Computed values

Formula & Symmetry & System & Functional & Remark & Result & experiment \\
\hline
Fe3Co3Pt2Ni2 (110) & P4mm & 3.9 Å slab & r²SCAN & - & work function 5.0 eV & - \\
pyrite-type SnO2 & Pa-3 & Si substituting for O, 12.5% Si & LDA & - & calculated widest gap near the Fermi level 0.670 eV; calculated gap between filled and empty levels 0.000 eV & undoped SnO2 (rutile, P42/mnm): band gap 3.7 eV (0 K) \\
Nb3Si2 & P4/mbm & (101) surface, 7.7 Å film & r²SCAN & - & surface energy 2.6 J/m² & - \\
CaTi2O4 & Cmcm & Ba(Ca), doped with 16.7% barium & LDA & - & density of states within about 0.4 eV of the Fermi level 0.429 states/eV per atom & - \\
Au2Pd3Sn2 (001) & C2/m & 6.5 Å slab & HSE06 & - & work function 4.4 eV & - \\
In2Se5 & I4/m & neutral Se vacancy (4-fold site), 28-atom cell, In-rich & r²SCAN & - & formation energy 1.2 eV & - \\
perovskite NaUO3 & - & - & PBEsol+U & - & largest spin moment on one atom 0.859 μB & ordered moment 0.2 μB (for U, low-temperature neutron powder diffraction) \\
Sc2Ir3Ga & P-3m1 & Sn substituting for Ga, 1 in 6 & optB88-vdW & - & density of states within about 0.4 eV of the Fermi level 0.429 states/eV per atom & - \\
Nb2Sn3S10 & C2/m & 2D sheet, 2-layer-thick film & rVV10 & - & electron affinity 5.8 eV & - \\
CaPd3Au2 & R-3m & - & PET-OMat-S (machine-learned potential) & - & lowest optical phonon at the zone centre (negative if imaginary) 62.43 cm⁻¹ & - \\
ZrMoO5 & C2/c & - & MS-PBEl & doubtful: it includes the strain energy of another functional's geometry & formation energy -2.5 eV per atom & - \\
MgZrPtAg (110) & F-43m & 7.0 Å slab & PBEsol & - & surface energy 1.4 J/m² & - \\
Pt4NiAl4Co & Amm2 & - & r2SCAN+rVV10 & - & magnetic moment 0.2 μB per atom & - \\
MgLi2SiSeS3 & Cm & - & HSE06 & - & energy of mixing from MgLi2SiS4 and MgLi2SiSe4 in the I-42m structure 3.609 meV/atom & - \\
NpOS (100) & P4/nmm & 9.4 Å slab & PBEsol & - & surface energy 1.0 J/m² & - \\
Hf4C3 & R-3m & - & r²SCAN & - & volume 14 Å³ per atom & - \\
V3IrRh & Cmmm & - & PBEsol & - & formation energy -0.3 eV per atom & - \\
NaCrF6 & Fm-3m & - & r²SCAN & - & formation energy -2.6 eV per atom & - \\
CoPdNi2 & P-6m2 & - & r²SCAN & - & lattice constant a 2.578 Å; lattice constant c 8.252 Å & - \\
KBiSTe & R3m & P substituting for Te, 1 in 7 & r2SCAN+D4 & doubtful: the moment doesn't fit the electron count, so bands are partly filled on this k-mesh & net spin moment of the cell 0.803 μB; largest spin moment on one atom 0.079 μB & - \\
VSe2 & P-6m2 & 2D sheet, layer count 1 & SCAN+rVV10 & - & ionization energy 5.9 eV & - \\
Cd4HgZn3Se8 & Cm & - & r2SCAN+SOC & - & calculated widest gap near the Fermi level 0.745 eV; calculated gap between filled and empty levels 0.745 eV & - \\
K2LaO6I & Fm-3m & N(O), doped with 4.17% nitrogen & r2SCAN0 & doubtful: the cells may be in different spin or electronic states, so their differences needn't come from the stated change & calculated widest gap near the Fermi level 3.624 eV; calculated gap between filled and empty levels 3.624 eV & - \\
LaFeO3 & Imma & S(O) (5-fold site), doped with 4.17% sulfur & r²SCAN & doubtful: the run may have ended in a false, metastable or unconverged electronic or spin state & density of states within about 0.4 eV of the Fermi level 0.284 states/eV per atom; spin polarisation near the Fermi level -42.79 %; net spin moment of the cell 36.56 μB; largest spin moment on one atom 3.911 μB & - \\
K4InBr4Cl & I4/m & - & SCAN+rVV10 & doubtful: it includes the strain energy of another functional's geometry & energy of mixing from K4InBr5 and K4InCl5 in the I4/m structure 4.573 meV/atom & - \\
Ag2GeS2Te (100) & Imm2 & 6.2 Å slab & r²SCAN & - & surface energy 0.3 J/m² & - \\
CdMgHgZnS4 & C2 & - & r²SCAN & - & electron effective mass 0.18 electron masses & - \\
RhPd3Ge4 & Pm & neutral Pd interstitial, 32-atom cell, from the pure elements & HSE06 & doubtful: it includes the strain energy of another functional's geometry & formation energy 0.6 eV & - \\
Li2H6PtO6 & P-3 & Pb(Li), substituted fraction x = 1/6 & rSCAN & - & net spin moment of the cell 1 μB; largest spin moment on one atom 0.197 μB & - \\
MnAu2Ag (100) & I-4m2 & 4.0 Å slab & TASK & - & largest spin moment on one atom 4.526 μB & - \\
HgZnSSe (110) & P222_1 & 8.1 Å slab & HSE06 & - & electron affinity 4.0 eV & - \\
NaRhSe2 & R-3m & - & PET-OMat-S (machine-learned potential) & without LO-TO splitting & highest zone-center phonon 222 cm⁻¹ & - \\